Within HSE06, Ga5AlAs2Sb4 (space group C2, #5) (with the lattice vectors of Ga5AlP2Sb4) is found to have a theoretical E_gap of 1.2 eV.
Within MS2, GeTiO3 (space group Amm2, #38) is found to have a conduction-band effective mass of 1.06 mₑ.
Within r²SCAN, Y2AsBi (space group P4/mmm) is found to have a lattice parameter along the a axis of 4.304 Å, a lattice parameter c of 6.091 Å, a mass density of 6.794 g/cm³ and an average nearest-neighbour interatomic distance of 3.043 Å.
CuNi7Sn8 (space group P-3m1, #164) was studied in PBEsol, where its incompressibility equals 124 GPa.
Within HSE06, a free-standing 2D crystal of NiO (with the lattice vectors of SnO) is found to have a magnetic moment of 0.0 Bohr magnetons per atom.
Within LDA, 1T-TaSe2 is found to have a cell volume per atom of 20 Å³ per atom. Measurements on TaSe2 (P63/mmc) find a volume of 21.58 Å³/atom (diffraction).
Na2InBiI6 (space group R3, #146) (+0.5% (0001) biaxial strain) was studied in HSE06, where its lattice parameter along the a axis equals 8.158 Å, its lattice parameter c equals 22.33 Å, its mass density equals 4.379 g/cm³, its average nearest-neighbour interatomic distance equals 3.154 Å, its distance from indium to the closest atom in its first coordination shell equals 3.421 Å and its first-shell In bond distance (max.) equals 3.497 Å.
Within r²SCAN, Sc2MnCuC (space group P4/mmm) (remark: not the ground state; doubtful; without LO-TO splitting) is found to have a highest phonon wavenumber at q = 0 (without LO–TO splitting) of 673 cm^-1.